Formula, Space group, Case, expt., Theory, Remark, Result
tetragonal Fe2CoCu, "P4/mmm, tetragonal", -, -, BLYP, doubtful: it includes the strain energy of another functional's geometry, ΔE vs. Pmmm order -13.58 meV/atom
monoclinic HZO, "Pc, monoclinic", -, -, HSE06@PBE, -, computed band-gap energy 5.99 eV
monoclinic SrPSe3, "P2_1/c, monoclinic", +1.5% biaxial strain in the (001) plane, -, PET-MAD-S 1.6 (machine-learned potential), -, E_strain 1.574 meV/atom; average in-plane stress (σxx + σyy)/2 (tensile > 0) 0.592 GPa
trigonal Au3InSn4, "P-3m1, trigonal", "-2.25% biaxial strain in the (11-20) plane, other dimensions held", -, DFT-LDA, -, mean density of states in a window of roughly ±0.4 eV centred on EF 0.397 states/eV per atom; E_strain 12.40 meV/atom; average in-plane stress (σxx + σyy)/2 (tensile > 0) -4.003 GPa
orthorhombic Hf2ZrNbO8, "Pmm2, orthorhombic", +1% uniaxial strain along [100], -, DFT (PBEsol), -, distance from zirconium to the furthest atom in its first coordination sphere 2.079 Å; average transverse strain -0.319 %
CdHg2STe2, P3m1, -, -, DFT (PBEsol), -, average volume per atom 31.3 A^3/atom
ZrVSi2, Pmmm, -, -, DFT (PBEsol), -, mean density of states in a window of roughly ±0.2 eV centred on EF 0.741 states/eV per atom
tetragonal Ga3B2N5, "I-4m2, tetragonal", -, -, DFT (r2SCAN), -, electron effective mass 0.34 m_e
tetragonal Si5CGe4, "I-4m2, tetragonal", -1% biaxial strain in the (001) plane, -, PET-OMAD-S (machine-learned potential), -, E_strain 1.884 meV/atom; average in-plane stress (σxx + σyy)/2 (tensile > 0) -1.652 GPa
hexagonal LaRu3Si2, "P6/mmm, hexagonal", -2.4% biaxial strain in the (0001) plane, unstrained LaRu3Si2 (P63/m): volume 16.55 Å³/atom (diffraction), DFT-LDA, -, average volume per atom 15.7 A^3/atom
tetragonal Ru2PtCoAl, "I4mm, tetragonal", -, -, DFT (r2SCAN), -, mean density of states in a window of roughly ±0.2 eV centred on EF 0.994 states/eV per atom; spin polarisation in the vicinity of the Fermi level -2.10 %; maximum spin magnetic moment on a single atom 1.968 μ_B
orthorhombic SrPbTi2O6, "Imm2, orthorhombic", -1.5% uniaxial strain along [001], -, PBE+U, doubtful: it includes the strain energy of another functional's geometry, E_strain -2.291 meV/atom
tetragonal K2MgH4, "I4/mmm, tetragonal", +3.6% biaxial strain in the (001) plane, -, DFT (r2SCAN), without LO-TO splitting, highest-frequency Γ mode without LO–TO splitting 1077 cm-1
monoclinic AuAg7InGa, "Pm, monoclinic", -, -, DFT (PBEsol), -, density 10.95 g/cm³; mean NN distance 2.843 Å; lattice constant a 5.105 Å; b-axis length 2.895 Å; c-axis length 11.78 Å; conventional unit cell angle β 98.02 °
orthorhombic V2HfTa2C5, "Immm, orthorhombic", -1.6% biaxial strain in the (010) plane, -, DFT (r2SCAN), -, average volume per atom 10.3 A^3/atom
Ta3VO10, Amm2, +1.5% shear strain between [001] and [100], -, DFT (PBEsol), -, "minimum optical phonon frequency ω_min at the Γ point (imaginary modes negative) -97.76 cm-1; relative permittivity εr (electronic contribution, averaged over directions) 4.685; directionally averaged long-wavelength refractive index 2.165"
rhombohedral BaHfNCl, "R3m, rhombohedral", -, -, PET-MAD-S 1.6 (machine-learned potential), -, polycrystalline shear modulus in the Voigt-Reuss-Hill approximation 43.28 GPa; E_Hill 105.8 GPa; c11 150.5 GPa; c12 49.53 GPa; c13 17.24 GPa; c33 114.4 GPa
orthorhombic In5AlSb2As4, "Pmm2, orthorhombic", -, -, SevenNet-l3i5 (machine-learned potential), without LO-TO splitting, highest-frequency Γ mode without LO–TO splitting 330 cm-1
tetragonal Li5InP, "P4/mmm, tetragonal", -, -, DFT (PBEsol), -, mean density of states in a window of roughly ±0.2 eV centred on EF 0.443 states/eV per atom
monoclinic GaAlO3, "Cm, monoclinic", +3% uniaxial strain along [100], -, DFT (PBE), -, E_strain 4.338 meV/atom; applied uniaxial stress (σ > 0 for tension) 4.690 GPa
tetragonal ZrCu, "P4/nmm, tetragonal", -, -, DFT (r2SCAN), -, mean density of states in a window of roughly ±0.2 eV centred on EF 0.568 states/eV per atom; mean magnitude of the group velocity on the Fermi surface 5.033 10⁵ m/s
orthorhombic SnGeSe2, "Pmc2_1, orthorhombic", -0.75% biaxial strain in the (001) plane, -, HSE06@PBE, -, computed band-gap energy 0.95 eV
Li2PbO2, C2/c, -, -, WC, -, E_form -1.49 eV atom⁻¹
rhombohedral Ti7NbC4, "R3m, rhombohedral", -, -, DFT (PBE), -, E_form -0.67 eV atom⁻¹
orthorhombic CaZn4Cu, "Cmmm, orthorhombic", +1.5% biaxial strain in the (001) plane, -, WC, -, mean density of states in a window of roughly ±0.2 eV centred on EF 0.442 states/eV per atom
hexagonal manganese telluride, "P6_3/mmc, hexagonal", +1% biaxial strain in the (0001) plane, "MnTe (P63/mmc): ordered moment 4.62 μB (for Mn, at 2 K, by neutron diffraction, on a single crystal)", AM05, -, mean magnitude of the group velocity on the Fermi surface 3.239 10⁵ m/s; maximum spin magnetic moment on a single atom 3.747 μ_B; E_strain 0.781 meV/atom; average in-plane stress (σxx + σyy)/2 (tensile > 0) 0.688 GPa
cubic SnOS, "P2_13, cubic", -, -, DFT (PBE), -, "speed of sound (longitudinal, polycrystalline) 4.387 km/s; transverse sound velocity vt of the polycrystalline aggregate 1.451 km/s; ΘD (elastic) 193.8 K"
RuNiSi4, R-3m, at 9 GPa, -, WC, -, mean density of states in a window of roughly ±0.2 eV centred on EF 0.325 states/eV per atom
hexagonal CuIn2SnO6, "P-6m2, hexagonal", -, -, MACE-MPA-0 (machine-learned potential), without LO-TO splitting, highest-frequency Γ mode without LO–TO splitting 590 cm-1
orthorhombic CaSrBi, "Imm2, orthorhombic", -, -, DFT (PBEsol), -, E_form -0.78 eV atom⁻¹
trigonal C5Si, "P3m1, trigonal", +1.5% biaxial strain in the (0001) plane, -, PBE+D3(BJ), -, "relative permittivity εr (electronic contribution, averaged over directions) 6.821; directionally averaged long-wavelength refractive index 2.612; birefringence Δn (ne − no) -0.054"
monoclinic ZnAl2P2I2, "C2, monoclinic", -, -, MACE-MPA-0 (machine-learned potential), -, minimum optical phonon frequency ω_min at the Γ point (imaginary modes negative) 44.49 cm-1